First-principles data

rhombohedral As4BIn4Sb [R3m, rhombohedral] was studied in HSE06, where its enthalpy of formation equals -0.01 eV atom⁻¹.
Mg4MoTeO10 [Amm2] was studied in r²SCAN, where its hole effective mass mh* harmonically averaged over directions equals 2.000 m_0 and its Γ-point frequency of the computational cell's topmost phonon branch equals 850.3 1/cm.
monoclinic Al4In2SSe5 [Cm, monoclinic] was studied in LDA (remark: doubtful: it includes the strain energy of another functional's geometry), where its ΔE_mix vs. C2/m InAl2S3 and C2/m InAl2Se3 equals -2.933 meV/atom.
tetragonal tungstic oxide (WO3) [P-42_1m, tetragonal] (+1.5% biaxial strain in the (001) plane) was studied in GGA-PBEsol (remark: doubtful), where its mean nearest-neighbour (NN) spacing equals 1.799 Å, its minimum first-shell coordination distance d_min of W equals 1.793 Å and its d_max from W to its first coordination shell equals 2.072 Å.
tetragonal Ga3HgTi4 [I4/mmm, tetragonal] was studied in MACE-MPA-0 (machine-learned potential), where its cell volume per atom equals 16.5 Å³/atom.
Within rVV10, rhombohedral Hf2S3 [R-3m, rhombohedral] is found to have a frequency of the lowest Γ-point optical mode (negative values denote imaginary frequencies) of 70.08 1/cm.
Within PET-MAD-S 1.6 (machine-learned potential), BaLu2As2 [I4/mmm] is found to have a bulk modulus B0 of 40 GPa.
Within GGA-PBEsol, tetragonal Mo2NiRh [I4/mmm, tetragonal] is found to have a room-temperature resistivity of 19.9 uOhm cm.
Within HSE06, rhombohedral GaIn3La4 [R-3m, rhombohedral] is found to have an enthalpy of formation of -0.63 eV atom⁻¹.
Within DD-RSH-CAM, Zr3SeS5 [R3] (+1% biaxial strain in the (0001) plane) is found to have a calculated bandgap of 1.96 eV.
Within HSE12s+SOC, orthorhombic Cs2PtS2 [Immm, orthorhombic] is found to have a calculated bandgap of 2.41 eV.
Within vdW-DF3-opt2, rhombohedral GaInN4Sc2 [R3m, rhombohedral] is found to have an enthalpy of formation of -1.06 eV atom⁻¹.
Within HSE06, rhombohedral CaSe3TeZn3 [R3m, rhombohedral] (remark: doubtful: the cell is unstable against strain in DFT) is found to have an elastic modulus C11 of 70.10 GPa, an elastic modulus C12 of 36.74 GPa, an elastic modulus C13 of 29.73 GPa, an elastic modulus C33 of 95.11 GPa and an elastic modulus C44 of -21.94 GPa.
Within LAK, MgAuIn [F-43m] is found to have a density of states within about 0.2 eV of the Fermi energy of 0.389 states/eV per atom and a mean Fermi speed of 10.94 10⁵ m/s.
Within HSE06, MgCaPt2Al2 [P-3m1] is found to have a density of states within about 0.2 eV of the Fermi energy of 0.317 states/eV per atom.
AuAg5 [P4/mmm] was studied in EAM (force field), where its cell volume per atom equals 17.0 Å³/atom.
Within GGA-PBEsol, rhombohedral AsHf2P [R3m, rhombohedral] (remark: doubtful) is found to have a room-temperature resistivity of 36.5 uOhm cm.
Within SevenNet-0 (machine-learned potential), Ba3B2Sn3O12 [P-62m] is found to have a bulk modulus B0 of 123 GPa.
cubic GaNY3 [Pm-3m, cubic] (+0.8% uniaxial strain along [001]) was studied in r²SCAN, where its cell volume per atom equals 21.4 Å³/atom.
Within LDA, Pt4SiGe3 [Pmm2] is found to have an enthalpy of formation of 0.46 eV atom⁻¹.
orthorhombic NbP2Ta [Pmm2, orthorhombic] (+1.5% biaxial strain in the (010) plane) was studied in optPBE-vdW, where its cell volume per atom equals 16.5 Å³/atom.
cubic GaIrRhTi [F-43m, cubic] was studied in LDA, where its density of states within about 0.2 eV of the Fermi energy equals 0.974 states/eV per atom and its mean Fermi speed equals 2.385 10⁵ m/s.
Within MACE-MPA-0 (machine-learned potential), tetragonal Au2LaZn2 [I4/mmm, tetragonal] (+0.5% uniaxial strain along [001]) is found to have a strain energy Es of 0.048 meV/atom and a uniaxial stress σ (positive in tension) of 0.150 GPa.
Within mTASK, rhombohedral CdHg2Se5Zn2 [R3m, rhombohedral] is found to have a hole effective mass mh* harmonically averaged over directions of 0.260 m_0.
Within r²SCAN, rhombohedral F2K [R-3m, rhombohedral] is found to have a static dielectric constant of 7.0.
rhombohedral GaIn3P2Sb2 [R3m, rhombohedral] was studied in r²SCAN (remark: without LO-TO splitting), where its highest optical phonon frequency at Γ equals 341 1/cm.
AlB4N5 [R3m] (at 15 GPa) was studied in HSE06, where its calculated minimum direct band gap equals 5.443 eV.
zinc-blende gallium(III) arsenide [F-43m, cubic] was studied in GFN1-xTB (tight binding), where its cell volume per atom equals 24.1 Å³/atom. As measured, it has a volume of 22.59 Å³/atom (diffraction).
tetragonal BaLa2O2 [I4/mmm, tetragonal] (on the lattice of BaY2O2) was studied in r²SCAN, where its mean nearest-neighbour (NN) spacing equals 2.663 Å and its ⟨d⟩ from the La site to its 4 NNs equals 2.334 Å.
In2Ga3As3Bi2 [R3m] was studied in rMS-RPBEl (remark: doubtful: the cell isn't fully relaxed), where its cell volume per atom equals 29.3 Å³/atom.
rhombohedral GaSSb3Te5 [R3m, rhombohedral] (at 1 GPa) was studied in HSE06, where its calculated bandgap equals 0.00 eV.
Within LAK, trigonal InN3Sc2 [P-3m1, trigonal] (-3.6% biaxial strain in the (0001) plane) is found to have a cell volume per atom of 11.5 Å³/atom.